| compound | symmetry | system | theory | remark | result | experiment |
|---|---|---|---|---|---|---|
| AuCu2 | I41/amd | (001) surface, 5.7 Å film | MACE-MPA-0 (machine-learned potential) | - | surface energy γ 0.9 J m⁻² | - |
| Na3SmBr6 | R-3 | (11-20) surface, 3.7 Å film | MS-B86bl | doubtful: it includes the strain energy of another functional's geometry | surface energy γ 0.1 J m⁻² | - |
| ordered Al1.5Ga0.5Te5 | #8 | - | TM | - | calculated band gap 1.0 eV | - |
| SrPtAl6 | #123 | - | r2SCAN-L | - | volume 20 A^3/atom | - |
| Ba7SrIr2S12 | #155 | - | PBEsol | - | formation energy from the elements -1.6 eV atom⁻¹ | - |
| high-pressure clinoenstatite (magnesium metasilicate) | - | Si-site Cr, substitution level 1/8 | PBEsol | doubtful: two programs disagree under PBEsol | largest local magnetic moment (spin contribution) 1.497 μ_B | - |
| (110) ScZr4Cu surface | #123 | 6.7 Å thick layer | vdW-DF-cx | doubtful: it includes the strain energy of another functional's geometry | surface energy γ 1.9 J m⁻² | - |
| Ga6PAs2Sb3 | #8 | neutral Ga vacancy (next to 2 As and 2 Sb), 36-atom supercell, referenced to the pure elements | r2SCAN+rVV10 | doubtful: it includes the strain energy of another functional's geometry | formation energy 2.6 eV | - |
| hcp copper | #194 | - | EAM (force field) | - | volume 12 A^3/atom | Cu (Fm-3m): volume 11.58 Å³/atom (diffraction) |
| CuS2C2O6F6 | P-1 | sheet, 2 layers | r2SCAN+D3(BJ) | - | ionization energy 6.9 eV | - |
| (11-20) CoNiCu2 surface | #156 | 5.0 Å thick layer | HSE06 | doubtful | workfunction 4.2 eV | - |
| Ca2VO4 | - | (010) film, about 14 Å thick (on the ordered crystal's own axes) | PBEsol | - | cell parameter a 3.176 angstrom; lattice parameter b 5.623 angstrom; mean nearest-neighbour (NN) spacing 2.016 angstrom; vertical distance between the top and bottom atoms 12.46 angstrom | - |